DFT results

Compound; Space group; Case; Theory; Result; expt.
orthorhombic indium monosulfide (InS); Pnnm, orthorhombic; -; WC; theoretical band gap 1.32 eV; band gap = 2.11 eV (orthorhombic, single crystal, 10 K, optical absorption)
rhombohedral Nb2Cr3Mo; R-3m, rhombohedral; +1% biaxial strain in the (0001) plane, other dimensions held; PET-OMat-S (machine-learned potential); "energy relative to the unstrained cell 4.185 meV/atom; mean in-plane stress, positive in tension 4.432 GPa"; -